Computed values

When MgZn2O3 (alloy, P63mc) is measured, the band gap is 3.99 eV (film, optical transmission). At the r2SCAN+D3(BJ) level, lanthanum incorporated on the magnesium sublattice in magnesium zinc oxide (MgZn2O3) in Pmm2 (substituted fraction x = 1/8) shows a computed largest energy gap near the Fermi level of 1.803 eV and a computed electronic gap between occupied and empty levels of 0.000 eV. At the DFT-PBEsol level, a neutral ruthenium vacancy in tantalum ruthenium nitride (TaRuN) in P4/nmm (supercell of 24 atoms) shows a density of electronic states g(E) within roughly 0.4 eV on either side of the Fermi level of 0.595 states/eV per atom. According to DFT-PBE, antimony incorporated on the tungsten sublattice in δ-tungsten mononitride (12.5% Sb-doped) has a density of electronic states g(E) within roughly 0.4 eV on either side of the Fermi level of 0.239 states/eV per atom. In the lab, undoped Li3TaO4 (alloy, Fm-3m) shows a band gap of 4.65 eV. According to HSE06@PBE, a neutral Ta interstitial in Li3TaO4 in Pmn21 (32-atom cell) has a computed largest energy gap near the Fermi level of 3.781 eV, a computed electronic gap between occupied and empty levels of 1.040 eV, a M_tot per cell of 1 Bohr magnetons and a max. atomic spin moment ms of 0.365 Bohr magnetons.